Computed values

1. NbVC [P3m1, no. 156], Nb_V[0] (site 2 of 3), 36-atom simulation cell: r²SCAN-L mean density of states in a window of roughly ±0.4 eV centred on EF 0.568 states/eV per atom
2. Ti4MoIr5 [P4/mmm], (101) surface, 8.5 Å film: DFT (LDA) (remark: doubtful: it includes the strain energy of another functional's geometry) E_surf 3.29 J/m²
3. Zr3TaN2 [Cmcm], neutral N vacancy (next to 1 Ta and 5 Zr), 24-atom cell, from the pure elements: DFT-r2SCAN defect formation enthalpy ΔHf 4.17 eV
4. MgPbSSe(11-20) slab [P-6m2, no. 187], film 3.9 angstroms in thickness: DFT-r2SCAN IP 5.60 eV
5. Ti4MoRh11 [P4/mmm], middle pair: DFT-r2SCAN length of lattice vector a 7.726 Å, lattice parameter c 7.570 Å, minimum Mo–Mo separation 3.785 Å
6. Ag8Cu4Al15In [R3m, no. 160]: r²SCAN+SOC mean density of states in a window of roughly ±0.4 eV centred on EF 0.319 states/eV per atom
7. In3GaAl2N6(100) slab [C2, no. 5], film 14.9 angstroms in thickness: rev-vdW-DF2 (remark: doubtful: it includes the strain energy of another functional's geometry) E_surf 1.95 J/m²
8. CuPtSb(110) slab [F-43m, no. 216], film 8.6 angstroms in thickness: HSEsol workfunction 5.02 eV
9. CuTeSeCl [P21/c, no. 14], free-standing 2D crystal, layer count 2: rVV10 IP 5.44 eV
10. Ta2WCN2 [P3m1, no. 156], Ta_W[0], 24-atom simulation cell, with respect to the elemental phases: DFT-PBEsol defect formation enthalpy ΔHf -0.86 eV
11. YScSn [P4/nmm]: DFT-HSE06 computed band gap 0.00 eV
12. AgIn, (100) film, about 13 Å thick (on the ordered crystal's own axes), with Bi for the outermost In: DFT-PBEsol mean density of states in a window of roughly ±0.2 eV centred on EF 0.350 states/eV per atom
13. CaZnSiGeN4 [I-4, no. 82]: DFT (LDA) average volume per atom 11.6 Å3/atom
14. Sr3Fe2CoO9 [P-3m1], La substituting for Sr (site 1 of 2), 1 in 9: WC mean density of states in a window of roughly ±0.4 eV centred on EF 0.324 states/eV per atom, spin polarization around the Fermi energy -47.40 %, total spin magnetic moment of the cell 27.89 Bohr magnetons, largest atomic spin magnetic moment 2.779 Bohr magnetons
15. B2 PdCu [Pm-3m], Hf substituting for Cu, 6.25% Hf: DFT-PBEsol (remark: doubtful: the average over energy may be far from the value at the Fermi level itself, and can even change the other way) mean density of states in a window of roughly ±0.4 eV centred on EF 0.521 states/eV per atom
16. rock-salt aluminum nitride, Se_Al, 1 of 27 replaced: DFT-r2SCAN total spin magnetic moment of the cell 1 Bohr magnetons, largest atomic spin magnetic moment 0.378 Bohr magnetons
17. In2GaP2Sb [Imm2, no. 44]: r²SCAN+D3(BJ) harmonic mean of the directional hole effective masses 0.131 m_e
18. BaPt2Zn2(100) slab [I4/mmm, no. 139], film 4.3 angstroms in thickness: DFT-r2SCAN computed band gap 0.00 eV
19. AgCu6(11-20) slab [R-3, no. 148], film 6.8 angstroms in thickness: DFT-r2SCAN E_surf 1.62 J/m²
20. Ba2WO5 [Pnma], Sr substituting for Ba (site 1 of 2), 1 in 8: DFT-HSE06 computed largest Eg near the Fermi energy 4.359 eV, computed gap between the highest occupied and lowest unoccupied levels 4.359 eV [lab value: undoped Ba2WO5 (Pnma): band gap = 3.9 eV (powder, UV-vis diffuse reflectance)]
21. CoSn(10-10) slab [P63/mmc, no. 194], film 6.7 angstroms in thickness: DFT (LDA) workfunction 4.33 eV
22. CdHgSeTe [R3m], (11-20) surface, 6.7 Å film: DFT-HSE06 electron affinity χ 4.09 eV
23. PdNiF6(10-10) slab [R-3, no. 148], film 4.3 angstroms in thickness: DFT-HSE06 (remark: doubtful: the run may have ended in a false, metastable or unconverged electronic or spin state) largest atomic spin magnetic moment 2.310 Bohr magnetons
24. Ta5MoN6 [P31m, no. 157], V_N[0] (next to 5 Ta), 36-atom simulation cell, with respect to the elemental phases: DFT-PBEsol defect formation enthalpy ΔHf 3.21 eV